First-principles data

- YCu4Al (space group Cmmm), (100) surface: r2SCAN work function φ 4.08 eV
- double perovskite Ca$_{2}$NiWO$_{6}$: r2SCAN average volume per atom 11.4 A^3/atom; vs experimental value: volume 11.50 Å³/atom (diffraction)
- SrCaYRuO$_{6}$ (space group No. 7): r2SCAN average volume per atom 13.2 A^3/atom
- Mg2SiO4 (space group Fd-3m): HSE06 theoretical E$_{g}$ 6.99 eV; vs experimental value: Mg2SiO4 (forsterite, Pnma): optical gap 7.5 eV (single crystal, onset of absorption, possibly excitonic, band gap may be higher, optical transmission)